rev-vdW-DF2 predicts that an atomically thin sheet of PbAt₂ in R3̄m, #166 (2L) has a cleavage energy of 0.21 J m-2.
HSE12s gives the (110) surface of Sc5RhAu4 in P4/mmm (9.4 Å film) (remark: doubtful: it includes the strain energy of another functional's geometry) a surface formation energy of 1.23 J m-2.
BLYP gives the (100) surface of ZrWCoSi2 in I-4m2 (3.7 Å film) (remark: doubtful: it includes the strain energy of another functional's geometry) a surface formation energy of 1.44 J m-2.
DFT-PBEsol predicts that PtAu₈ in I4/mmm, #139 has an enthalpy of formation of 0.01 eV atom⁻¹.
LAK predicts that a neutral Sc vacancy (site 2 of 3) in Sc6InAlN8 in P-42m (32-atom cell, from the pure elements) (remark: doubtful: it includes the strain energy of another functional's geometry) has a formation energy of 9.20 eV.
DFT-PBEsol predicts that a neutral missing Sb atom (VSb) in TaPd₉Sb₂ in P4/mmm, #123 (24-atom supercell) has a mean density of states in a window of roughly ±0.4 eV centred on E_F of 0.434 states/eV per atom.
TASK gives a sheet of WMoS2Te2 in Pm (2 layers) a spectral absorptance of the suspended film at a wavelength of 589 nm of 14.42 % and a spectral absorptance of the suspended film at a wavelength of 193 nm of 24.86 %.
mBEEF gives O-site Se (SeO) in rock-salt ZnO in Fm3̄m, #225 (1/27 substitution) (remark: doubtful: it includes the strain energy of another functional's geometry) an energy of substitution of 4.47 eV.
DFT-HSE06 gives a (112̄0)-oriented slab of SrIn₂SnO₆ (roughly 11 angstroms thick, using the ordered phase's crystallographic axes) a VBM depth below vacuum of 7.48 eV.
DFT (LDA) predicts that P substituting for S (site 1 of 3) in Ga4TeS3 in Cm (1 in 12) (remark: doubtful: it includes the strain energy of another functional's geometry) has an energy of substitution of 1.58 eV.
HISS predicts that Sb substituting for Te in AgInTe2 in I-42d (1 in 16) has a calculated widest gap in the density of states around E_F of 0.620 eV, a net spin magnetic moment per cell of 1 μ_B and a largest local magnetic moment (spin contribution) of 0.273 μ_B. In the lab, undoped AgInTe2 (I-42d) shows a band gap of 0.96 eV.
rVV10 predicts that AlAsSiS in P3m1, #156 has a calculated minimum direct energy gap of 1.447 eV.
DFT-PBEsol gives MgY₄Rh₅ in P4/mmm, #123 a mean density of states in a window of roughly ±0.4 eV centred on E_F of 0.429 states/eV per atom.
DFT-r2SCAN predicts that Cu-site Ag (Ag_Cu) in VCuGa₂ in P4/mmm, #123 (1/8 substitution) has a mean density of states in a window of roughly ±0.4 eV centred on E_F of 0.345 states/eV per atom.
MEAM (force field) gives Pt₇Ni₄ in P1̄, #2 a volume of 13.7 A^3/atom.
mBEEF predicts that the (101̄0) HfV₂B₆ surface in P6/mmm, #191 (18.2 Å slab) (remark: doubtful: it includes the strain energy of another functional's geometry) has a surface formation energy of 3.47 J m-2.